crystal; space group; system; method; remark; result; experiment
GaAgTe2; P-421m; -; DFT-LDA; -; D(E) averaged from about 0.2 eV below to about 0.2 eV above E_F 0.453 states/eV per atom; -
ordered NaAgSe0.5Te0.25S0.25; I4mm; -; HSE06@PBE; -; calculated E_g^dir 1.144 eV; -
BiSbS3; C2; (001) plane strained biaxially by +2%; CHGNet 0.3.0 (machine-learned potential); -; cell volume per atom 26.9 Å³ per atom; -
GeSSe; P3m1; -; rev-vdW-DF2; -; lowest optical-branch frequency at the BZ center (negative for an imaginary mode) 114.2 cm^-1; -
SbAl2PAs2; Cm; -; TPSS; doubtful: it includes the strain energy of another functional's geometry; ΔE_f -0.17 eV per atom; -
hexagonal Na3Sb; -; (0001) plane strained biaxially by +0.75%; r2SCAN meta-GGA; without LO-TO splitting; highest optical phonon frequency at Γ 203 cm^-1; -
beta-FeB; Pnma; (001) biaxial strain, ε_∥ = -2.25%, ε_⊥ = 0; DFT (PBE); -; "mean NN distance 1.936 Å; distance from iron to the closest atom in its first coordination shell 2.104 Å; longest center-to-vertex distance in the Fe coordination polyhedron 2.147 Å"; -
ordered Sc0.5Ga0.5N; C2/m; (001) plane strained biaxially by +2%; DFT (PBE); -; "longest center-to-vertex distance in the Sc coordination polyhedron 2.269 Å; out-of-plane strain normal to (001) -1.627 %"; -
BaSiN2; R3m; -; PBE+D3(BJ); without LO-TO splitting; highest optical phonon frequency at Γ 1026 cm^-1; -
Cr5B2P; I4/mcm; -; DFT (PBE); -; cell volume per atom 9.9 Å³ per atom; -
HfTa2TiSi4; Pmm2; -; DFT-LDA; -; "unit-cell edge length a 2.966 Å; lattice constant b 8.332 Å; unit cell dimension c 5.031 Å; ρ_calc 9.355 g/cm³; mean NN distance 2.663 Å"; -
GeMoP2F4; Amm2; -; PBE+D3(BJ); -; ΔE_f -1.19 eV per atom; -
Si5C3Ge2; I-4m2; -; SevenNet-0 (machine-learned potential); doubtful: it relaxed to a cell whose proportions differ from the given one's by over 8%; cell volume per atom 14.0 Å³ per atom; -
AlP (aluminum phosphide); P-6m2; -; DFT (PBEsol); -; "D(E) averaged from about 0.2 eV below to about 0.2 eV above E_F 0.318 states/eV per atom; average Fermi velocity 11.32 10⁵ m/s; energy difference ΔE with respect to the zincblende phase 410.9 meV atom⁻¹"; -
GaSb; Pa-3; at 2 GPa; DFT (PBEsol); -; "ρ_calc 6.339 g/cm³; mean NN distance 2.627 Å; d_min(Ga–any atom) 2.627 Å"; GaSb (F-43m) at ambient pressure: density = 5.6137 g/cm³ (single crystal, 298 K)
delafossite AgTaN2; -; (0001) plane strained biaxially by +1%; mBJ; -; electron effective mass 0.47 m_e; -
ordered W0.5Mo0.5O2; Cm; external pressure of 3 GPa; rev-vdW-DF2; -; directional harmonic mean hole mass ⟨1/m_h*⟩⁻¹ 0.429 m_e; -
TiCoSi (titanium cobalt silicide); P-62m; (11-20) plane strained biaxially by -3.6%; revPBE; -; D(E) averaged from about 0.2 eV below to about 0.2 eV above E_F 0.842 states/eV per atom; -
Zr3NbO8 (zirconium niobium oxide); R-3m; -; SevenNet-0 (machine-learned potential); -; cell volume per atom 11.2 Å³ per atom; -
zinc-blende CdTe; F-43m; at 2 GPa; DFT (PBE); -; cell volume per atom 34.2 Å³ per atom; CdTe (F-43m) at ambient pressure: volume = 34.01 Å³/atom (diffraction)
zinc-blende CdSe; F-43m; -; DFT-LDA; -; bulk elastic modulus 56 GPa; CdSe (P63mc): bulk modulus = 53 GPa
ordered SnZr0.5Ti0.5O3; P4/mmm; -; SCAN; -; directional harmonic mean hole mass ⟨1/m_h*⟩⁻¹ 0.372 m_e; -
Ti-W-Cu compound TiWCu6; Pmm2; -; PET-OMAD-S (machine-learned potential); without LO-TO splitting; highest optical phonon frequency at Γ 271 cm^-1; -
InTaCl8 (indium tantalum chloride); P2; -; PBE+D3(BJ); without LO-TO splitting; highest optical phonon frequency at Γ 401 cm^-1; -
ordered MoS1.75Se0.25; R3m; -; DFT (PBE); -; D(E) averaged from about 0.4 eV below to about 0.4 eV above E_F 0.611 states/eV per atom; -
PtNi3Si4 (platinum nickel silicide); R3; -; r2SCAN meta-GGA; -; D(E) averaged from about 0.2 eV below to about 0.2 eV above E_F 0.365 states/eV per atom; -
SrMnSbF; P4/nmm; (001) plane strained biaxially by +0.75%; DFT (PBE); -; calculated E_g^dir 0.867 eV; -
Hf5NbC2N4; P-3m1; -; DFT (PBEsol); -; cell volume per atom 11.4 Å³ per atom; -
defect chalcopyrite CdAl2S4; -; -; DFT (PBEsol); -; "unit-cell edge length a 5.516 Å; unit cell dimension c 10.17 Å; ρ_calc 3.163 g/cm³; mean NN distance 2.301 Å; distance from aluminum to the closest atom in its first coordination shell 2.265 Å; longest center-to-vertex distance in the Al coordination polyhedron 2.268 Å"; a = 5.564, c = 10.32 Å (thiogallate), density = 3.06 g/cm³ (thiogallate)
Ba3ZrTi2O9; P4mm; -1% uniaxial strain along [001]; rigid-ion Morse (force field); -; cell volume per atom 13.5 Å³ per atom; -
ordered Sn0.5Ge0.25Si0.25; P3m1; -; r2SCAN+rVV10; -; calculated band-gap energy 0.00 eV; -
Ba5OSe4; I4/mmm; -; DFT (PBEsol); -; cell volume per atom 33.1 Å³ per atom; -